Simulation summary

## LiCrTeS (I41md)
GGA-PBE results
volume: 19 Å³ per atom

## BaCaTiO4 (Cmcm)
r²SCAN results
volume: 16 Å³ per atom

## AuGaBi (Cmce)
r²SCAN results
volume: 23 Å³ per atom

## LaWO3 (Pnma)
r²SCAN+U results
volume: 14 Å³ per atom

## Na4SrSeI4 (I-4)
r²SCAN results
volume: 33 Å³ per atom

## CaFeF5 (C2/c)
GGA-PBE results
volume: 15 Å³ per atom
observed: CaFeF5 (P21/c): volume 14.11 Å³/atom (diffraction)

## strontium yttrium tantalate (Sr2YTaO6) (R-3)
r²SCANh results
volume: 14 Å³ per atom
observed: Sr2YTaO6 (P21/c): volume 14.04 Å³/atom (293 K, diffraction)

## Li2BO2F (Pmc21)
HSE results
volume: 10 Å³ per atom

## La4Cu3ReO12 (P6_3/mmc)
r²SCAN results
volume: 15 Å³ per atom

## LiThMnGe2 (P4_2/mmc)
r²SCAN results
volume: 19 Å³ per atom

## PbBi2O4Br2 (I4/mmm)
r²SCANh results
volume: 19 Å³ per atom

## NaLiTa2O6 (P-31m)
r²SCAN results
volume: 13 Å³ per atom

## BaLaMnFeO6 (I-4)
r²SCAN results
volume: 12 Å³ per atom

## CeAu2Cd (Fm-3m)
r²SCAN results
volume: 22 Å³ per atom

## iron mononitride (FeN) (Pm-3m)
r²SCAN results
volume: 9 Å³ per atom
observed: FeN (F-43m): volume 9.99 Å³/atom (diffraction)

## cesium tetrachloropalladate(II) (Cs2PdCl4) (P4/mmm)
HSEsol results
volume: 36 Å³ per atom
observed: volume 36.76 Å³/atom (diffraction)

## Be2TiO4 (R-3)
HSE results
volume: 10 Å³ per atom

## W2HI2Br3 (Ama2)
r²SCAN+U+rVV10 results
volume: 31 Å³ per atom

## LuY3S4I4 (Cmm2)
r²SCAN+rVV10 results
volume: 34 Å³ per atom

## LaPt2Si2 (I4/mmm)
r²SCAN results
volume: 18 Å³ per atom

## BrCl3O (P21/m)
rev-vdW-DF2 results
volume: 27 Å³ per atom

## ReMnGe3 (P-4c2)
r²SCAN results
volume: 16 Å³ per atom

## Ba2FeTiO6 (I4/mmm)
r²SCAN results
volume: 13 Å³ per atom

## BaCo2O4 (C2)
r²SCAN+U results
volume: 16 Å³ per atom

## SmMo6Se8 (R-3)
r²SCAN results
volume: 21 Å³ per atom

## Cs2GdYCl6 (Fm-3m)
r²SCAN results
volume: 31 Å³ per atom

## ThIr2Si2 (I4/mmm)
r²SCAN results
volume: 18 Å³ per atom

## Cu3MnO5 (C2221)
r²SCAN results
volume: 10 Å³ per atom

## CsAg2CuSe3 (P4_2/mmc)
r²SCAN+rVV10 results
volume: 26 Å³ per atom

## AgZnSi3P5 (P1)
HSEsol results
volume: 19 Å³ per atom

## CsK2Lu3O6 (Cmcm)
HSE results
volume: 16 Å³ per atom

## VB3 (R-3m)
GGA-PBE results
volume: 8 Å³ per atom